Computed values

tetragonal Cu2O2Sr (I4_1/amd, #141), biaxial ε∥ = +1%, (001) plane by PET-OMat-S (machine-learned potential) → cell volume per atom 15.2 Å³ per atom
orthorhombic Ge3O8Si (Cmmm, #65), biaxial ε∥ = +1.5%, (100) plane by rigid-ion Morse (force field) → cell volume per atom 9.3 Å³ per atom
cubic TeZn (F-43m, #216) by PBE+D3(BJ) → cell volume per atom 28.6 Å³ per atom [measured: volume 28.08 Å³/atom (diffraction)]
rhombohedral BiFeO3 (R3c, #161), biaxial ε∥ = -4.5%, (0001) plane by PBE (remark: not the ground state) → cell volume per atom 11.7 Å³ per atom [measured: unstrained BiFeO3 (R3c): volume 12.46 Å³/atom (298 K, diffraction)]
tetragonal Al7In (P4/mmm, #123) by r2SCAN → cell volume per atom 17.2 Å³ per atom
tetragonal LaLiMo2O8 (I-4, #82), pressurized to 4 GPa by PBEsol → cell volume per atom 12.4 Å³ per atom
InGa3Te4 (P3m1) by PET-OMat-S+D3(BJ) (machine-learned potential) → cell volume per atom 31.0 Å³ per atom
tetragonal AlBIn2N4 (I-4, #82) by PBE → cell volume per atom 11.4 Å³ per atom
TiCrC2 (R-3m), +1.6% biaxial strain in the (0001) plane by PET-MAD-S 1.6 (machine-learned potential) → cell volume per atom 9.3 Å³ per atom
InBSF4 (F-43m) by SevenNet-0 (machine-learned potential) → cell volume per atom 13.7 Å³ per atom
InGaS3 (R32) by PBE → cell volume per atom 20.8 Å³ per atom
trigonal C5Si (P3m1, #156), biaxial ε∥ = -0.75%, (0001) plane by PBEsol → cell volume per atom 7.1 Å³ per atom
orthorhombic Ba3O9SnTi2 (Cmmm, #65) by PBE → cell volume per atom 13.5 Å³ per atom
rhombohedral Al8BC5 (R-3m, #166) by PBEsol → cell volume per atom 11.8 Å³ per atom
monoclinic GeO8Si3 (C2, #5) by PET-OMat-S (machine-learned potential) → cell volume per atom 15.3 Å³ per atom
orthorhombic Pb4Pd (Ccce, #68), -0.5% uniaxial deformation along [010] by MACE-MPA-0 (machine-learned potential) → cell volume per atom 28.5 Å³ per atom